DFT results

Calculations on MgMn4S3Se2 in R3m (on the lattice of MgCd4S3Se2) with HSE06 yield a max. atomic spin moment ms of 4.658 μ_B.

Calculations on Gd3NbO7 in C2221 (under 5 GPa) with PBEsol yield a max. atomic spin moment ms of 6.774 μ_B.

Calculations on A-site-ordered BaNdMn2O6 with HSE06 yield a max. atomic spin moment ms of 3.485 μ_B.

With AM05, we obtain for CoCu3 in Pm-3m (moments at tetrahedral angles) a max. atomic spin moment ms of 1.246 μ_B and an E − E(parallel-spin start) of 40.65 meV per Co atom.

With HSE06, we obtain for AuMnZrS4 in Imma a max. atomic spin moment ms of 4.153 μ_B.

Calculations on TaFeTe2 in P3m1 (parallel spin alignment) with PBEsol+SOC yield a max. atomic spin moment ms of 0.955 μ_B and a maximum absolute m_orb over all atomic sites of 0.033 μ_B.

With HLE17, we obtain for ordered MnIn0.5Al0.5 in P4/mmm (remark: doubtful: the cells may differ in a second way, such as a distortion that only some of them made, so their differences needn't come from the stated change) a max. atomic spin moment ms of 3.456 μ_B.

With PBEsol, we obtain for GdCdAsO in P4/nmm a max. atomic spin moment ms of 6.763 μ_B.

With PBEsol, we obtain for CrZn in P4/nmm (up-down-up-down spin configuration) a max. atomic spin moment ms of 0.000 μ_B, an energy relative to the ferromagnetically initialized state of 0.000 meV per Cr atom and a D(E) averaged from about 0.4 eV below to about 0.4 eV above EF of 0.691 states/eV per atom.

With r2SCAN, we obtain for CuC4N6 in P42/mnm a max. atomic spin moment ms of 0.713 μ_B. Measurements on CuC4N6 (Pnnm) find an ordered moment of 1.05 μB (powder, for Cu).

Calculations on erbium tantalate (ErTaO4) in P2/c (lattice parameters set to ScTaO4 values) with PBEsol yield a max. atomic spin moment ms of 2.877 μ_B.

Calculations on Ba2MnB2O6 in R-3m with r2SCAN+rVV10 (remark: not the ground state) yield a max. atomic spin moment ms of 4.547 μ_B.

Calculations on RbKMoCl4Br2 in C2 with HISS yield a max. atomic spin moment ms of 1.569 μ_B.

Calculations on CeAg3Sb2 in P-3m1 with PBEsol+SOC yield a max. atomic spin moment ms of 0.806 μ_B and a maximum absolute m_orb over all atomic sites of 0.870 μ_B.

With rMS-RPBEl, we obtain for MnMoIr6 in P-6m2 (UUD spin structure) a max. atomic spin moment ms of 3.163 μ_B and an energy relative to the solution from a ferromagnetic initial guess of 78.89 meV per Mn atom.

With PBEsol+U, we obtain for Cs2MnCl5Br in I4mm (UUD spin structure) a max. atomic spin moment ms of 3.093 μ_B and an energy relative to the solution from a ferromagnetic initial guess of -2.465 meV per Mn atom.